Computed values

When a two-dimensional crystal of PbSn₃O₄ (uniaxial strain of +2.4% parallel to the shortest primitive vector, no Poisson relaxation) is calculated with HSE06@PBE, the computed band gap is 3.4 eV.
We ran HSE06@PBE on TaSbO₅ in Pm, monoclinic and found that its computed band gap is 3.3 eV.
When CuAlAsBr in I212121 (+1.6% biaxial strain in the (001) plane) is calculated with PBE+D3(BJ), the computed band gap is 1.0 eV.
We ran HSE06@PBE on Sn4SSe3 in Pm and found that its computed band gap is 1.0 eV. In the lab, Sn4SSe3 (alloy, Pnma) shows a band gap of 0.99 eV (77 K).
When La₂CrFeO₆ in R3̄, rhombohedral is calculated with DFT (PBEsol) (remark: doubtful), the computed band gap is 0.0 eV.
We ran rSCAN on Mg₂GeSiN₄ in Pc, monoclinic (-2% axial strain in the [100] direction) and found that its computed band gap is 4.2 eV.
When Li₈SeS₃ in Pm3̄m, cubic is calculated with HSE06@PBE, the computed band gap is 4.0 eV.
When YFeNi4Se8 in F-43m is calculated with PBE+rVV10L, the computed band gap is 0.0 eV.
We ran DFT (LDA) on AlIn₃O₆ in R3, rhombohedral and found that its computed band gap is 1.5 eV.
When CsKF₂ in R3̄m, rhombohedral (at 2 gigapascals) is calculated with DFT (LDA), the computed band gap is 5.8 eV.
We ran BLYP on TaN in P6₃mc, hexagonal and found that its computed band gap is 0.0 eV. In the lab, TaN (ε, hexagonal, P-62m) shows a band gap of 0 eV (a metal, no gap).
We ran HSE03 on a two-dimensional crystal of GeO and found that its computed band gap is 3.0 eV.
We ran DFT (r2SCAN) on a sheet of Ga2TeSe and found that its computed band gap is 1.6 eV.
When orthorhombic tridymite (SiO₂) in C222₁, orthorhombic (-1% axial strain in the [010] direction) is calculated with HSE06@PBE, the computed band gap is 7.3 eV. In the lab, unstrained SiO2 (amorphous, fused silica) shows a band gap of 9.0 eV (298 K).
When In₂AlPAs₂ in Cm, monoclinic (at 1.5 gigapascals) is calculated with HSE06@PBE, the computed band gap is 1.7 eV.
When Zn₂NBr in P3m1, trigonal (in the Zn₂NI lattice) is calculated with hybrid DFT (HSE06), the computed band gap is 1.2 eV. When unstrained Zn2NBr (Pna21) is measured, the band gap is 3.28 eV.
When AlB₃N₄ in Pmm2, orthorhombic is calculated with DFT (LDA), the computed band gap is 2.2 eV.
When Li₂Sr₂CTe in Pmn2₁, orthorhombic (+1.6% [100] uniaxial strain, lateral dimensions fixed) is calculated with DFT (PBEsol), the computed band gap is 0.6 eV.
We ran GW (G0W0@LDA) on KNO3 in R3m and found that its computed band gap is 7.2 eV.
We ran PBE0@PBE on PbGe₃Si₂N₈ in Pm, monoclinic (-3.6% axial strain in the [010] direction) and found that its computed band gap is 2.9 eV.
When Al2B3N4P in Cm (at 3 GPa) is calculated with rev-vdW-DF2, the computed band gap is 0.3 eV.
When LaScAl₂O₆ in I4̄2m, tetragonal is calculated with DFT (PBE), the computed band gap is 3.1 eV.
We ran LAK on SnSiO4 in C2221 and found that its computed band gap is 3.5 eV.
We ran DFT (r2SCAN) on ilmenite CdTiO₃ and found that its computed band gap is 3.5 eV. Experimentally, CdTiO3 (R-3) has a band gap of 4.03 eV (film, 174.85 nm, UV-Vis transmission).
When CuCrS₂ in R3m, rhombohedral (+3% (0001) biaxial strain) is calculated with LAK, the computed band gap is 0.5 eV. As measured, CuCrS2 (R3m) has a band gap of 0.83 eV (nanostructure, UV-vis-NIR absorption).
When RbZn₄As₃ in P4/mmm, tetragonal (+1.6% axial strain in the [110] direction) is calculated with hybrid DFT (HSE06), the computed band gap is 0.6 eV. Experimentally, unstrained RbZn4As3 (P4/mmm) has a band gap of 0.58 eV (polycrystal, Arrhenius fit of intrinsic resistivity above 595 K).
We ran HSE06@PBE on GaAlSe3 in C2/m and found that its computed band gap is 0.9 eV.
When InAlS3 in Cm (-2% uniaxial strain along [010]) is calculated with DFT (LDA), the computed band gap is 0.8 eV.
We ran PBE+D3(BJ) on SbTaSe₄ in P6̄m2, hexagonal (-2% (0001) biaxial strain) and found that its computed band gap is 0.0 eV.
When Sn4SiGe3 in P3m1 (+1.5% biaxial strain in the (0001) plane) is calculated with DFT (PBEsol), the computed band gap is 0.0 eV.
When vacancy-ordered double perovskite Cs2TeCl6 in Fm-3m (+2% biaxial strain in the (001) plane, other dimensions held) is calculated with DFT (LDA), the computed band gap is 2.6 eV. Measurements on unstrained Cs2TeCl6 (Fm-3m) find an optical gap of 3.15 eV (powder, 300 K, UV-vis absorption).
When cubic perovskite RbZnF3 in Pm-3m (+1% biaxial strain in the (111) plane) is calculated with GW (G0W0@PBE), the computed band gap is 6.8 eV.